[r2SCAN+U] MnP3O9 in Pccn: largest on-site spin moment (sphere-integrated) = 3.35 μ_B, mean spin-splitting energy over the uppermost 1 eV of the occupied bands = 0.016 eV, mean spin-splitting energy over the first 1 eV of the unoccupied bands = 0.12 eV, E(best non-AM order) − E(best AM order) = 0.3 meV per magnetic atom
[r2SCAN+U+rVV10] Mn2AtBr3 in P-3m1: largest on-site spin moment (sphere-integrated) = 4.58 μ_B
[r2SCAN+U] ZnNiPuO6 in C2/c: largest on-site spin moment (sphere-integrated) = 1.20 μ_B
[r2SCAN] triclinic AgZn2WO6 in P1: largest on-site spin moment (sphere-integrated) = 0.43 μ_B
[r2SCAN] monoclinic Ti4Pt2In5 in P2/m: largest on-site spin moment (sphere-integrated) = 0.60 μ_B
[r2SCAN] orthorhombic Hf3Fe4Ge2Si2 in Immm: largest on-site spin moment (sphere-integrated) = 2.17 μ_B, E(best non-AM order) − E(best AM order) = -6.0 meV per magnetic atom
[r2SCAN+U] monoclinic Ca2MnTaO6 in P21/m: largest on-site spin moment (sphere-integrated) = 3.39 μ_B, E(best non-AM order) − E(best AM order) = -17 meV per magnetic atom
[r2SCAN] cubic Pd3CrSe4 in P-43m: largest on-site spin moment (sphere-integrated) = 0.52 μ_B
[r2SCAN] hexagonal YCo4Ga in P6/mmm: largest on-site spin moment (sphere-integrated) = 1.79 μ_B [measured: YCo4Ga (alloy, P6/mmm): ordered moment 1.6 μB (for Co, 2 K, powder neutron diffraction)]
[r2SCAN] tetragonal TaV2Sn in P4/mmm: largest on-site spin moment (sphere-integrated) = 1.67 μ_B
[r2SCAN] hexagonal Am in P63/mmc: largest on-site spin moment (sphere-integrated) = 7.02 μ_B, mean spin-splitting energy over the uppermost 1 eV of the occupied bands = 0.006 eV, mean spin-splitting energy over the first 1 eV of the unoccupied bands = 0.064 eV, max. current spin polarization P_max = 0.0 %, E(best non-AM order) − E(best AM order) = 19 meV per magnetic atom
[r2SCAN] TiFeGe in Amm2: largest on-site spin moment (sphere-integrated) = 2.29 μ_B
[r2SCAN] monoclinic Na2PuHfS4 in P2/m: largest on-site spin moment (sphere-integrated) = 4.89 μ_B
[r2SCAN+U+rVV10] tetragonal Cs2TiI5 in I4mm: largest on-site spin moment (sphere-integrated) = 0.91 μ_B
[r2SCAN+U] trigonal PbCdNiF6 in P-31c: largest on-site spin moment (sphere-integrated) = 1.75 μ_B
[r2SCAN] trigonal CsCrOsO6 in P312: largest on-site spin moment (sphere-integrated) = 1.98 μ_B
[r2SCAN+U+rVV10] monoclinic KAgCuCl5 in C2/c: largest on-site spin moment (sphere-integrated) = 0.54 μ_B, E(best non-AM order) − E(best AM order) = -41 meV per magnetic atom
[r2SCAN+U] trigonal Ra3Nb2VO9 in P-3m1: largest on-site spin moment (sphere-integrated) = 2.12 μ_B
[r2SCAN+U] triclinic SrMo2(PO4)3 in P-1: largest on-site spin moment (sphere-integrated) = 1.77 μ_B, E(best non-AM order) − E(best AM order) = -26 meV per magnetic atom
[r2SCAN] MgZnRhO4 in Imma: largest on-site spin moment (sphere-integrated) = 0.51 μ_B, mean spin-splitting energy over the uppermost 1 eV of the occupied bands = 0.038 eV, mean spin-splitting energy over the first 1 eV of the unoccupied bands = 0.005 eV, max. current spin polarization P_max = 20 %, E(best non-AM order) − E(best AM order) = 3.5 meV per magnetic atom
[r2SCAN+rVV10] monoclinic Ba6RhI3Br2 in C2/m: largest on-site spin moment (sphere-integrated) = 0.24 μ_B
[r2SCAN+rVV10] monoclinic LiCrP2S6 in C2/c: largest on-site spin moment (sphere-integrated) = 2.76 μ_B
[r2SCAN] B2 ScMg in Pm-3m: largest on-site spin moment (sphere-integrated) = 0.19 μ_B
[r2SCAN] tetragonal NaOsF8 in P4/nmm: largest on-site spin moment (sphere-integrated) = 0.47 μ_B